Computed values

When PbCdNa2 in #216 is calculated with PET-OMat-S (machine-learned potential), the E_f is -0.1 eV atom⁻¹. Experimentally, Sc2O3 (Ia-3) has a formation enthalpy of -1908 kJ/mol (298 K, Kubaschewski thermochemical tables). When cubic scandium oxide is calculated with r2SCAN, the E_f is -3.9 eV atom⁻¹.